Calculations on tetragonal ScZrTe in P4/nmm, No. 129 with MACE-MPA-0 (machine-learned potential) (remark: without LO-TO splitting) yield a highest-frequency Γ mode without LO–TO splitting of 210 cm⁻¹. Calculations on HfTiMoZn in P4mm with PET-OMat-S (machine-learned potential) (remark: without LO-TO splitting) yield a highest-frequency Γ mode without LO–TO splitting of 263 cm⁻¹. Calculations on triclinic Li2InAlSeS3 in P1, No. 1 ((001)-plane biaxial strain: +0.8%) with r²SCAN (remark: without LO-TO splitting) yield a highest-frequency Γ mode without LO–TO splitting of 430 cm⁻¹. Calculations on tetragonal MgRh2NiC in P4/mmm, No. 123 ((110) biaxial strain, ε_∥ = -2.4%, ε_⊥ = 0) with HSE06 (remark: without LO-TO splitting) yield a highest-frequency Γ mode without LO–TO splitting of 588 cm⁻¹. Calculations on cubic MgTiNi2 in Fm-3m, No. 225 with PET-OMat-S (machine-learned potential) (remark: without LO-TO splitting) yield a highest-frequency Γ mode without LO–TO splitting of 324 cm⁻¹. With rVV10, we obtain for rhombohedral VSn2S3Se3 in R3, No. 146 (remark: without LO-TO splitting) a highest-frequency Γ mode without LO–TO splitting of 348 cm⁻¹. Calculations on trigonal NiCuSb2 in P-3m1, No. 164 ((11-20)-plane biaxial strain: -1%) with HSE06 (remark: without LO-TO splitting) yield a highest-frequency Γ mode without LO–TO splitting of 235 cm⁻¹. With PBEsol, we obtain for orthorhombic HfPtSi in Imm2, No. 44 (remark: without LO-TO splitting) a highest-frequency Γ mode without LO–TO splitting of 404 cm⁻¹. With HSE06, we obtain for tetragonal CdLaZnIn2 in I4mm, No. 107 (remark: without LO-TO splitting) a highest-frequency Γ mode without LO–TO splitting of 212 cm⁻¹. With PBEsol, we obtain for tetragonal Ti4IrAu in P4/mmm, No. 123 (constrained to the Ti4IrCu lattice) (remark: without LO-TO splitting) a highest-frequency Γ mode without LO–TO splitting of 356 cm⁻¹. Calculations on rhombohedral Cd3Zn2Se2Te3 in R3m, No. 160 ((0001)-plane biaxial strain: +1.5%) with r²SCAN (remark: without LO-TO splitting) yield a highest-frequency Γ mode without LO–TO splitting of 215 cm⁻¹. With PBEsol, we obtain for LiAlS2 in I-42d (remark: without LO-TO splitting) a highest-frequency Γ mode without LO–TO splitting of 436 cm⁻¹. With LDA, we obtain for rhombohedral SrBaBr2 in R-3m, No. 166 (constrained to the SrCaBr2 lattice) (remark: without LO-TO splitting) a highest-frequency Γ mode without LO–TO splitting of 211 cm⁻¹. With vdW-DF-cx, we obtain for tetragonal LiMgLaPd2 in I-4m2, No. 119 (remark: without LO-TO splitting) a highest-frequency Γ mode without LO–TO splitting of 405 cm⁻¹. Calculations on CsAg3Se2 in P-3m1 with r²SCAN (remark: without LO-TO splitting) yield a highest-frequency Γ mode without LO–TO splitting of 264 cm⁻¹. With PBEsol, we obtain for trigonal Cd2ZnS3 in P3m1, No. 156 (remark: without LO-TO splitting) a highest-frequency Γ mode without LO–TO splitting of 325 cm⁻¹. Calculations on CsLuO2 in R-3m with SG4 (remark: without LO-TO splitting) yield a highest-frequency Γ mode without LO–TO splitting of 470 cm⁻¹. Calculations on monoclinic Nb2V4N3 in C2, No. 5 with r²SCAN (remark: without LO-TO splitting) yield a highest-frequency Γ mode without LO–TO splitting of 706 cm⁻¹. With PET-MAD-S 1.6 (machine-learned potential), we obtain for tetragonal LaYP2 in P4/mmm, No. 123 (remark: without LO-TO splitting) a highest-frequency Γ mode without LO–TO splitting of 255 cm⁻¹. Calculations on monoclinic CuC2N2S2 in C2/m, No. 12 with r2SCAN+rVV10 (remark: without LO-TO splitting) yield a highest-frequency Γ mode without LO–TO splitting of 2167 cm⁻¹. Calculations on cubic BaCaGe2O6 in Fm-3m, No. 225 with rigid-ion Morse (force field) (remark: without LO-TO splitting) yield a highest-frequency Γ mode without LO–TO splitting of 884 cm⁻¹. With PET-OMat-S (machine-learned potential), we obtain for cubic Ti6IrBi in Pm-3, No. 200 ((001)-plane biaxial strain: +0.5%) (remark: without LO-TO splitting) a highest-frequency Γ mode without LO–TO splitting of 314 cm⁻¹. Calculations on monoclinic Zn2Ge2P3Sb in C2, No. 5 (constrained to the Zn2Ge2P3As lattice) with r²SCAN (remark: without LO-TO splitting) yield a highest-frequency Γ mode without LO–TO splitting of 402 cm⁻¹. Calculations on rhombohedral ZnSiO3 in R3c, No. 161 with rigid-ion Morse (force field) (remark: without LO-TO splitting) yield a highest-frequency Γ mode without LO–TO splitting of 936 cm⁻¹. Experiment gives unstrained MgWO4 (P2/c) a highest zone-centre phonon of 917 cm⁻¹ (Raman spectroscopy). With r²SCAN, we obtain for wolframite-type MgWO4 in P2/c (-2% biaxial strain in the (001) plane) (remark: without LO-TO splitting) a highest-frequency Γ mode without LO–TO splitting of 940 cm⁻¹. Calculations on tetragonal HfTiCu4In2 in P4/mmm, No. 123 with PBEsol (remark: without LO-TO splitting) yield a highest-frequency Γ mode without LO–TO splitting of 232 cm⁻¹. Measurements on MgSiO3 (R-3) at ambient pressure find a highest zone-centre phonon of 802 cm⁻¹ (powder, 293 K, Raman spectroscopy). With HSE06, we obtain for high-pressure clinoenstatite (MgSiO3) in C2/c (at 2 GPa) (remark: without LO-TO splitting) a highest-frequency Γ mode without LO–TO splitting of 1087 cm⁻¹. With PET-MAD-S 1.6 (machine-learned potential), we obtain for cubic RbKBr2 in Fm-3m, No. 225 (remark: without LO-TO splitting) a highest-frequency Γ mode without LO–TO splitting of 88 cm⁻¹. With SevenNet-l3i5 (machine-learned potential), we obtain for tetragonal AlB4N5 in I-4m2, No. 119 (remark: without LO-TO splitting) a highest-frequency Γ mode without LO–TO splitting of 1071 cm⁻¹. Experiment gives unstrained WSe2 (P63/mmc) a highest zone-centre phonon of 310 cm⁻¹ (resonant Raman scattering). With GFN1-xTB (tight binding), we obtain for 2H-WSe2 in P63/mmc, No. 194 (+4.5% shear deformation between [11-20] and [0001]) (remark: doubtful: it relaxed to a cell whose proportions differ from the given one's by over 8%; without LO-TO splitting) a highest-frequency Γ mode without LO–TO splitting of 311 cm⁻¹. As measured, unstrained BiFeO3 (rhombohedral R3c) has a highest zone-centre phonon of 525 cm⁻¹ (bulk sample, E mode, Raman spectroscopy). Calculations on rhombohedral BiFeO3 ((10-10)-plane biaxial strain: +1%) with PBEsol (remark: without LO-TO splitting) yield a highest-frequency Γ mode without LO–TO splitting of 559 cm⁻¹. Calculations on tetragonal AuGaSe2 in P-4m2, No. 115 with PBEsol+D3(BJ) (remark: without LO-TO splitting) yield a highest-frequency Γ mode without LO–TO splitting of 262 cm⁻¹.